First-principles data

Ti3AgS3 [P63/mmc], (0001) surface, 8.9 Å slab
functional: PBEsol
work function Φ: 3.63 eV

2H-CuScO2 [P63/mmc], (11-20) surface, 4.8 Å film
functional: PBEsol
theoretical direct gap E_g,dir: 2.037 eV
observed: bulk CuScO2 (3-layer polytype, R-3m): optical gap 3.88 eV (powder, UV-vis absorption spectra)

Mg2Zn3O5 [Cm], substitutional gold impurity at the magnesium site (site 2 of 2), 25% Au doping
functional: r2SCAN
theoretical largest eigenvalue gap in the neighborhood of the Fermi level: 0.738 eV
theoretical gap between the highest occupied and lowest unoccupied levels: 0.000 eV
observed: Zn0.6Mg0.4O (alloy, wurtzite, P63mc): optical gap 4.35 eV (film, 298 K, approximate, excitonic absorption edge, barrier layers, optical transmittance)

zinc blende SiGe [F-43m]
functional: LDA
K_0: 86 GPa

Ga3AsBi2 [Cm], neutral gallium-on-arsenic antisite, simulation box of 30 atoms
functional: PBE
DOS near E_F (about ±0.4 eV): 0.194 states/eV per atom

V2CN [P4/mmm], (110) surface, 8.3 Å film
functional: LDA
work function Φ: 4.47 eV

Sn3ZnO4 [Amm2], two-dimensional crystal, 1 ML
functional: PBE+D3(BJ)
electron effective mass: 0.78 m_e

RuRhAgAl [F-43m]
functional: PET-OMat-S (machine-learned potential)
E_form: -0.04 eV/atom